{"compound": "In5BN6", "space_group": "Cm", "method": "GGA-PBE", "density [g/cm³]": 6.479, "mean distance to the nearest neighbour [Å]": 1.973, "lattice constant a [Å]": 12.73, "lattice constant b [Å]": 3.487, "lattice constant c [Å]": 7.965, "β of the conventional cell [°]": 104.1}
{"compound": "SnSiO4", "space_group": "R-3m", "method": "SevenNet-l3i5 (machine-learned potential)", "remark": "without LO-TO splitting", "highest zone-center phonon frequency [cm⁻¹]": 1158}
{"compound": "YAl3", "space_group": "Fm-3m", "method": "rev-vdW-DF2", "remark": "without LO-TO splitting", "highest zone-center phonon frequency [cm⁻¹]": 240}
{"compound": "CuPt-ordered Ga2PAs", "space_group": "R3m", "system": "under biaxial strain of +2% in the (0001) plane, other dimensions fixed", "observed": "unstrained Ga2PAs (alloy, F-43m): band gap 2.0 eV (300 K)", "method": "SCAN", "theoretical band gap [eV]": 1.0}
{"compound": "TaNbVN3", "space_group": "P3m1", "system": "+1% uniaxial strain along [1-100]", "method": "DFT-LDA", "lattice constant a [Å]": 2.877, "lattice constant c [Å]": 8.296, "density [g/cm³]": 10.31, "mean distance to the nearest neighbour [Å]": 2.137, "shortest distance from V to its first shell of neighbours [Å]": 2.085, "longest distance from V to its first shell of neighbours [Å]": 2.104}
{"compound": "cubic perovskite RbMgF3", "space_group": "Pm-3m", "method": "r²SCAN+D4", "volume [Å³ per atom]": 13}
{"compound": "NbRe3S4Te4", "space_group": "R3m", "method": "DFT-LDA", "formation energy [eV per atom]": -0.6}
{"compound": "Sn6Ni2Co", "space_group": "I4/mmm", "method": "WC", "volume [Å³ per atom]": 20}
{"compound": "ScB2N3", "space_group": "Amm2", "method": "rev-vdW-DF2", "formation energy [eV per atom]": -1.0}
{"compound": "Al3GaTi4", "space_group": "Pmmm", "method": "GGA-PBE", "formation energy [eV per atom]": -0.4}
{"compound": "zinc blende SiGe", "space_group": "F-43m", "system": "under biaxial strain of +3.6% in the (110) plane, other dimensions fixed", "observed": "Si0.5Ge0.5 (diamond-type random alloy, Fd-3m): highest zone-centre phonon 490 cm⁻¹ (film, 300 K, Raman scattering)", "method": "GFN1-xTB (tight binding)", "remark": "without LO-TO splitting", "highest zone-center phonon frequency [cm⁻¹]": 297}
{"compound": "NbHfO4", "space_group": "P21/c", "method": "GGA-PBE", "remark": "doubtful", "density of states within about 0.4 eV of the Fermi level [states/eV per atom]": 0.530}
{"compound": "SnTiS3Se", "space_group": "P3m1", "method": "r²SCAN+rVV10", "remark": "doubtful: the gap is so narrow that the bands may be crossed or inverted", "theoretical band gap [eV]": 0.1}
{"compound": "L12 Ru3Nb", "space_group": "Pm-3m", "system": "-2.4% equibiaxial strain in (001)", "method": "GGA-PBE", "volume [Å³ per atom]": 15}
{"compound": "V4Mn3SrO12", "space_group": "Im-3", "method": "MACE-MPA-0 (machine-learned potential)", "remark": "without LO-TO splitting", "highest zone-center phonon frequency [cm⁻¹]": 418}
{"compound": "Al4Cu2NiPt", "space_group": "Pmmm", "method": "GGA-PBEsol", "formation energy [eV per atom]": -0.5}